First-principles data

Formula	Space group	System	Method	Remark	Result	experimental value
Cu3Au-type PtCu3 (111)	-	t_film = 8.6 Å	MEAM (force field)	-	surface energy 1.4 J m-2	-
ZnSnN2 (11-20)	R3m	t_film = 5.1 Å	GGA-PBE	-	electron affinity 5.0 eV	-
FeCo4ZnO8	R3m	-	MACE-MPA-0 (machine-learned potential)	-	volume per atom 10 Å³/atom	-
Ti2N2S	Cmc21	-	GGA-PBE	-	highest phonon frequency at q = 0 for the cell used in the calculation 762.2 cm-1; polycrystalline shear modulus in the Voigt-Reuss-Hill approximation 22.18 GPa; Hill-averaged Young's modulus 56.67 GPa	-
LiInS2	-	slab model of the (11-20) surface, approximately 8 Å thick, indexed in the ordered unit cell, with Te on the outermost S sites	PBE+D4	-	electron affinity 4.0 eV	-
HfZrSe2Te2	Pm	2D form, 1L	GGA-PBE	doubtful	vacuum work function 4.3 eV	-
cubic BaSnO3	Pm-3m	K substituting for Ba, 1 in 8	GGA-PBE	-	calculated widest gap in the density of states around E_F 0.458 eV; calculated gap between the highest occupied and lowest unoccupied levels 0.000 eV	undoped BaSnO3 (perovskite, Pm-3m): band gap 3.1 eV
LTO La2CuO4	-	neutral copper vacancy (V_Cu), 28-atom supercell, elemental reference states	SevenNet-l3i5 (machine-learned potential)	-	E_f 0.8 eV	-
Hf2Zr2C3N	R-3m	(11-20) surface, 8.2 Å film	PET-OMat-S (machine-learned potential)	-	surface energy 3.1 J m-2	-
HfZr2TiO8	I-42m	-	r²SCAN	-	lattice parameter a 5.033 Å; c lattice constant 10.40 Å	-
LaLuO3 (11-20)	P3m1	t_film = 3.8 Å	HSE06@PBE	-	ionization potential 5.8 eV	-
chalcopyrite CuGaSe2 (110)	I-42d	t_film = 7.9 Å	PBE+D3(BJ)	doubtful: it includes the strain energy of another functional's geometry	surface energy 0.6 J m-2	-
GeSi2O6	C2	antimony on the germanium site (Sb_Ge), sublattice concentration 1/4	LDA	-	net spin magnetization integrated over the cell 1.001 Bohr magnetons; maximum spin magnetic moment on a single atom 0.225 Bohr magnetons	-
alpha-GeTe	-	-	HSE06@PBE	-	calculated E_gap 0.6 eV	band gap 0.6 eV (distorted rock salt)
LiPt3CdZn3	P-4m2	-	GGA-PBEsol	-	lattice parameter a 3.774 Å; c lattice constant 8.161 Å	-
MnPtNi6	Fm-3m	Fe substituting for Mn, 1 in 4	GGA-PBEsol	-	lattice parameter a 7.121 Å; average of the 12 shortest interatomic distances from the doping site 2.497 Å; relative change in volume per atom -0.199 %	-